Ge2N2O (#36)
functional: PET-MAD-S 1.6 (machine-learned potential)
volume: 14 Å³ per atom
observed: volume 13.68 Å³/atom (diffraction)

Pt2SeSTe2 (#156), superlattice with 1/1 periodicity
functional: PBE+D3(BJ)
density of states within about 0.4 eV of the Fermi level: 0.297 states/eV per atom